At the HSE06 level, In2Si2O7 (space group Fd-3m) (at 15 GPa) shows a theoretical minimum direct band gap of 4.781 eV.

According to HSE06, SrRuTeO6 (space group P-31c) (remark: doubtful: it includes the strain energy of another functional's geometry) has a total energy with respect to the P312-ordered phase of -0.039 meV atom⁻¹.

At the r2SCAN level, Gd3S2F4 (space group I4/mmm) (+3% uniaxial strain along [001]) shows a spin polarization ratio near the Fermi energy of -91.19 % and a largest single-site spin moment (m_max) of 6.691 μB.

According to PBEsol, Hg₃SeTe₂ (space group Cm, #8) (Cm order) has a total energy with respect to the Cc-ordered phase of 3.899 meV atom⁻¹.

According to r2SCAN, X2 phase Y₂SiO₅ (+1.5% biaxial strain in the (010) plane, other dimensions held) has a strain-induced change in total energy of 4.662 meV atom⁻¹ and an average in-plane normal stress (+ tensile, − compressive) of 4.007 GPa.

At the PBEsol level, Cr₂Te (space group Cmcm, #63) (remark: doubtful) shows an electronic DOS in a window of about ±0.2 eV centered on the Fermi energy of 0.547 states/eV per atom, a spin polarization ratio near the Fermi energy of 24.01 % and a largest single-site spin moment (m_max) of 1.271 μB.

According to r2SCAN, ordered MgZr₀.₅Ti₀.₅O₃ (space group R3, #146) (+2% biaxial strain in the (11-20) plane) has a median ħω of optical transitions of 7.598 eV, a strain-induced change in total energy of 7.675 meV atom⁻¹ and an average in-plane normal stress (+ tensile, − compressive) of 5.806 GPa.

According to PBEsol, Li₇Rh (space group Fm3̄m, #225) (remark: doubtful) has a volume per atom of 15.2 Å³/atom.

According to r2SCAN, Na2MgSnS4 (space group I-42m) has a polycrystalline shear modulus in the Voigt-Reuss-Hill approximation of 12.01 GPa, an E_VRH of 32.07 GPa, an elastic stiffness c11 of 41.20 GPa, an elastic stiffness c12 of 31.96 GPa and an elastic stiffness c13 of 9.62 GPa.

At the r2SCAN level, B20 MnSi (at 5 GPa) shows a net magnetization of 1.00 Bohr magnetons per atom. In experiments on MnSi (P213) at ambient pressure, the saturation moment per atom is 0.2 μB (below Curie temperature).

At the WC level, zinc-blende HgSe (space group F-43m) shows a bulk elastic modulus of 51 GPa. As measured, it has a bulk modulus of 50 GPa.

At the SCAN level, FeBiO₃ (space group P4mm, #99) (+3% uniaxial strain along [100], other dimensions held) shows a net magnetization of 0.00 Bohr magnetons per atom. Experiment gives FeBiO3 (perovskite) a saturation moment per atom of 0.01 μB (in a saturating field, 5 K, weak ferromagnetism of canted antiferromagnet, epitaxial film, SQUID magnetometry).

According to EAM (force field), Ni₄Pd₂Co (space group R3m, #160) has a polycrystalline shear modulus in the Voigt-Reuss-Hill approximation of 57.77 GPa, an E_VRH of 154.0 GPa, an elastic stiffness c11 of 247.6 GPa, an elastic stiffness c12 of 114.0 GPa, an elastic stiffness c13 of 97.38 GPa and an elastic stiffness c33 of 270.1 GPa.

According to HSE06, Zn₂Ag₂Sr₃P₄ (space group P3̄m1, #164) (remark: doubtful: it includes the strain energy of another functional's geometry) has an enthalpy of formation of -0.78 eV per atom.

At the r2SCAN+D3(BJ) level, IrAg₂I₆ (space group R3̄, #148) shows a volume per atom of 32.0 Å³/atom.

At the HSE06 level, GaLiNaSbS₄ (space group P2/m, #10) shows an electron effective mass m* of 0.43 mₑ.